Al3Zr3C5 (No. 194) (+1% axial strain in the [0001] direction) was studied in SevenNet-l3i5 (machine-learned potential), where its volume equals 12.4 Å3/atom.
Within PBE, KLaRu2O6 (P4/mmm) (-3% biaxial strain in the (100) plane) (remark: doubtful) is found to have a magnetic moment of 0.00 μB/atom.
HfNb2MoN4 (P2/m) was studied in PBEsol, where its volume equals 10.6 Å3/atom.
Within rigid-ion Morse (force field), cubic ZrBaO3 (No. 221) (+2% (110) biaxial strain) is found to have an E_strain of 11.93 meV atom⁻¹ and an average in-plane stress (σ_xx + σ_yy)/2 (tensile > 0) of 6.255 GPa.
Co3RuSi8 (No. 12) (at a pressure of 10 GPa) was studied in PBE, where its cell parameter a equals 12.57 angstrom, its lattice parameter b equals 3.744 angstrom, its unit cell dimension c equals 6.606 angstrom, its ρ_calc equals 5.424 g/cm^3, its average nearest-neighbor distance ⟨d_NN⟩ equals 2.291 angstrom and its smallest first-neighbour distance of ruthenium equals 2.400 angstrom.
MoPb2 (P6222) was studied in PBE, where its bulk modulus B equals 88 GPa.
Measurements on Si0.5Ge0.5 (diamond-type random alloy, Fd-3m) find a highest zone-centre phonon of 490 cm⁻¹ (film, 300 K, Raman scattering). Within PBE, wurtzite SiGe (No. 186) (under uniaxial strain of +2% in the [1-100] direction, other dimensions fixed) (remark: without LO-TO splitting) is found to have a highest phonon wavenumber at q = 0 (without LO–TO splitting) of 391 cm⁻¹.
Within PBE+U, NaMn2O4 (Pnma) is found to have a magnetic moment of 1.00 μB/atom.